First-principles data

| formula | symmetry | system | functional | remark | result | experimental value |
|---|---|---|---|---|---|---|
| NbNiCo4 | F-43m | on the lattice of NbRhCo4 | DFT-LDA | - | mean density of states in a window of roughly ±0.2 eV centred on E_F 1.855 states/eV per atom; spin polarisation near the Fermi level -65.15 %; largest local spin magnetic moment μ_spin 0.886 Bohr magnetons | - |
| hexagonal-diamond germanium | P63/mmc, no. 194 | +0.8% (0001) biaxial strain | HSE06 hybrid DFT | - | calculated band gap 0.17 eV | - |
| MgCdGe2Bi4 | I-4 | - | optB88-vdW | doubtful: it includes the strain energy of another functional's geometry | ΔE_f 0.12 eV per atom | - |
| PbSr3Se4 | P4/mmm, no. 123 | (001) in-plane biaxial strain of +1%, no out-of-plane cell relaxation | DFT (PBEsol) | - | elastic strain energy 2.266 meV atom⁻¹; mean biaxial stress (tension positive) 1.198 GPa | - |
| GaCaGeH | P3m1, no. 156 | using the CaAlGeH cell parameters | PBE0 | - | calculated minimum direct band gap 2.216 eV | - |
| Pb4SeTe3 | Cmmm, no. 65 | - | mBEEF | - | calculated band gap 0.70 eV | - |
| Cu2PtHf3 | P4/mmm, no. 123 | - | SevenNet-l3i5 (machine-learned potential) | - | bulk modulus B_0 149 GPa | - |
| C2S (Ca2SiO4) | C2/c, no. 15 | - | r2SCAN meta-GGA | - | cell volume per atom 13.5 Å^3/atom | Ca2SiO4 (P21/c): volume = 12.32 Å³/atom (diffraction) |